Simulation summary

Compound & Space group & Functional & Remark & Formation energy [eV/atom] & measured \\
\hline
Ba2CaRuFe2O9 & P-3m1 & r2SCAN+rVV10 & - & -2.2 & - \\
LiNbIrAl & F$\bar{4}$3m, cubic & DFT-PBEsol & - & -0.7 & - \\
Mn$_{4}$FeNi$_{5}$ & C2/m, monoclinic & DFT-r2SCAN & - & -0.2 & - \\
MgMnBi$_{2}$S$_{4}$Br$_{2}$ & C2/m, monoclinic & DFT-PBEsol & not the ground state & -0.8 & - \\
FeIr$_{5}$In$_{4}$ & P4/mmm, tetragonal & MACE-MPA-0 (machine-learned potential) & - & 0.0 & - \\
demicheleite-(Cl) (bismuth thiochloride) & - & r2SCAN+D3(BJ) & - & -0.8 & formation enthalpy = -207.5 kJ/mol (powder, 298 K, decomposition pressure measurements) \\
Nb2VS6 & P-31m & TM & doubtful: it includes the strain energy of another functional's geometry & -1.1 & - \\
wurtzite-derived Zn$_{2}$PN$_{3}$ & - & rev-vdW-DF2 & doubtful: it includes the strain energy of another functional's geometry & -0.5 & - \\